Computed values

Within HSE06, Cd₂Mg₅O₇ (R3m) (remark: doubtful: it includes the strain energy of another functional's geometry) is found to have a ΔH_f of -2.16 eV atom⁻¹.
HgIn4Sb4S (R3m) (-1% uniaxial strain along [1-100]) was studied in HSE12, where its computed bandgap energy equals 0.33 eV.
ReNiB₂ (Amm2) was studied in HSE06, where its bulk modulus equals 339 GPa.
Within MS2, CuPt-ordered Ga₂AsSb (R3m) is found to have a DOS within ~0.2 eV of E_F of 0.017 states/eV per atom.
Sr₄Zn (Pm3̄m) was studied in PBEsol, where its ρ_0λ averaged over transport directions equals 21.23 10⁻¹⁶ Ω m², its Voigt-Reuss-Hill Poisson ratio ν_VRH equals 0.363, its polycrystalline P-wave velocity equals 2.741 km/s, its transverse acoustic velocity v_T in polycrystalline form equals 1.271 km/s and its Debye temperature from elastic constants equals 118.1 K.
Within vdW-DF2, KTaN₂ (I4̄2d) is found to have a ΔH_f of -1.15 eV atom⁻¹.
Sc₂TiZnN (P4/mmm) was studied in PBEsol, where its ΔH_f equals -1.01 eV atom⁻¹.
Within HLE17, BaPO3 (C2/m) is found to have a computed minimum direct band gap of 1.950 eV.
VS₂IBr (P1̄) was studied in MACE-MPA-0+D3(BJ) (machine-learned potential) (remark: doubtful: it relaxed to a cell whose proportions differ from the given one's by over 8%; without LO-TO splitting), where its highest Γ-point phonon frequency equals 563 1/cm.
In the lab, TaPt2 (Cmcm) shows a volume of 15.90 Å³/atom (diffraction). Within PBEsol, TaPt2 (I4/mmm) is found to have a cell volume per atom of 15.9 Å³ per atom.
In₃AlP₃As (Pmm2) was studied in vdW-DF3-opt1, where its computed minimum direct band gap equals 0.638 eV.
Within PET-OMAD-S (machine-learned potential), V2Al3 (C2/m) (-1% uniaxial strain along [001]) (remark: without LO-TO splitting) is found to have a highest Γ-point phonon frequency of 376 1/cm.